Simulation summary

formula & symmetry & method & volume [Å³/atom] & expt. \\
\hline
K$_{3}$Al$_{5}$Te$_{8}$ & #5 & r2SCAN+rVV10 & 31 & - \\
Mg3HgBe4Te8 & P-4 & r2SCAN+rVV10 & 27 & - \\
Sc$_{6}$Ni$_{13}$Pt$_{3}$Si$_{7}$ & #160 & DFT (r2SCAN) & 13 & - \\
Na$_{2}$InGaTe$_{4}$ & #121 & r2SCAN+rVV10 & 30 & - \\
As$_{15}$Te$_{2}$S$_{16}$Br$_{15}$ & #1 & HSE06+D3 & 25 & - \\
CrRu$_{15}$GaGe$_{15}$ & #146 & r2SCANh & 14 & - \\
AuHg & #221 & DFT (r2SCAN) & 20 & - \\
germanium(IV) oxide & #62 & hybrid DFT (HSE06) & 13 & GeO2 (P42/mnm): volume = 9.22 Å³/atom (diffraction) \\
Li$_{3}$Ta$_{8}$Ir$_{8}$Al$_{3}$Sn$_{5}$ & #8 & DFT (r2SCAN) & 17 & - \\
WP12O24 & P-1 & DFT (r2SCAN) & 13 & - \\
KSn$_{6}$Ge$_{24}$MoTe$_{32}$ & #160 & r2SCAN+rVV10 & 29 & - \\
La5Al3Ti3O18 & P-1 & hybrid DFT (HSE06) & 12 & - \\
Mg$_{13}$Cd$_{4}$Al$_{12}$ & #217 & DFT (PBEsol) & 20 & - \\
KTiTaO$_{5}$ & #62 & DFT (r2SCAN) & 15 & - \\
Co$_{2}$RhIr & #160 & DFT (r2SCAN) & 13 & - \\
KSrMnTaO6 & F-43m & r2SCAN+rVV10 & 12 & - \\